ordered ScSe0.2S0.8 (R-3m)
functional: DFT (r2SCAN)
average volume per atom: 18.2 Å³ per atom

Ga1 N6 Sc4 Y1 (P2/m), +3% uniaxial deformation along [100]
functional: DFT (PBEsol)
average volume per atom: 11.7 Å³ per atom

B4 V3 (Immm), +3% uniaxial deformation along [001]
functional: DFT (r2SCAN)
average volume per atom: 8.6 Å³ per atom
expt.: unstrained B4 V3 (Immm): volume 8.52 Å³/atom (diffraction)

4H-Ge (P63/mmc), +3% uniaxial strain along [0001]
functional: PET-MAD-S 1.6 (machine-learned potential)
average volume per atom: 23.5 Å³ per atom
expt.: unstrained Ge (Fd-3m): volume 22.63 Å³/atom (diffraction)

LaCoO3 (lanthanum cobaltite) (Imma)
functional: hybrid DFT (HSE06)
remark: doubtful
average volume per atom: 10.9 Å³ per atom
expt.: LaCoO3 (Pm-3m): volume 11.15 Å³/atom (diffraction)

chalcopyrite silver indium selenide (I-42d), biaxially strained by +0.5% in the (110) plane
functional: DFT (LDA)
average volume per atom: 27.3 Å³ per atom
expt.: unstrained AgInSe2 (I-42d): volume 27.27 Å³/atom (diffraction)

Fe1 Mn5 Pt6 (C2/m)
functional: hybrid DFT (HSE06)
remark: doubtful
average volume per atom: 15.5 Å³ per atom

Al1 N1 V3 (Cmcm)
functional: MACE-MPA-0 (machine-learned potential)
average volume per atom: 12.1 Å³ per atom

PuIr2Si2 (P4/nmm)
functional: MACE-MPA-0 (machine-learned potential)
remark: not the ground state
average volume per atom: 17.1 Å³ per atom

Ag2 Ba3 Sb4 (C2/m)
functional: HISS
average volume per atom: 33.4 Å³ per atom

BaFeSbO6 (P312)
functional: DFT (r2SCAN)
average volume per atom: 14.6 Å³ per atom

Bi8Te3 (R-3m), -2% uniaxial strain along [0001]
functional: SevenNet-0+D3(BJ) (machine-learned potential)
average volume per atom: 33.9 Å³ per atom

C3 Cr4 O1 (Cmmm)
functional: SevenNet-0 (machine-learned potential)
remark: doubtful: it relaxed to a cell whose proportions differ from the given one's by over 8%
average volume per atom: 9.1 Å³ per atom

Ga2 Ni1 Ru1 Zr8 (P422)
functional: hybrid DFT (HSE06)
average volume per atom: 19.8 Å³ per atom

trigonal barium disilicide, -1% uniaxial deformation along [1-100]
functional: CHGNet 0.3.0 (machine-learned potential)
average volume per atom: 25.8 Å³ per atom
expt.: unstrained BaSi2 (P-3m1): volume 25.20 Å³/atom (diffraction)

Mo1 Te6 V2 (C2/m)
functional: r2SCAN+D3(BJ)
average volume per atom: 25.0 Å³ per atom

Ba4 Li6 N8 Nb1 Ta1 (C2)
functional: PET-MAD-S 1.6 (machine-learned potential)
average volume per atom: 15.2 Å³ per atom

C10H6Cl2N2S2 (P-1)
functional: rVV10
average volume per atom: 12.3 Å³ per atom
expt.: volume 12.72 Å³/atom (153 K, diffraction)

WAu4 (I4/m)
functional: SevenNet-l3i5 (machine-learned potential)
average volume per atom: 17.6 Å³ per atom

CuAlS2 (P63/mmc)
functional: MACE-MPA-0 (machine-learned potential)
average volume per atom: 18.7 Å³ per atom
expt.: CuAlS2 (I-42d): volume 18.38 Å³/atom (diffraction)

ordered SnS1.5Se0.5 (P3m1), biaxially strained by +3% in the (0001) plane
functional: r2SCAN+D3(BJ)
average volume per atom: 24.6 Å³ per atom

Au2 Fe1 Ge1 Se4 (Pmn21)
functional: DFT (PBEsol)
remark: not the ground state
average volume per atom: 22.8 Å³ per atom

Ta2O5 (tantalum pentoxide) (C2/m), 12 GPa
functional: DFT (PBEsol)
average volume per atom: 12.8 Å³ per atom
expt.: Ta2O5 (Pmmm) at ambient pressure: volume 12.73 Å³/atom (diffraction)

Al7 As2 P1 Sb4 (R3m), 2 GPa
functional: hybrid DFT (HSE06)
average volume per atom: 25.3 Å³ per atom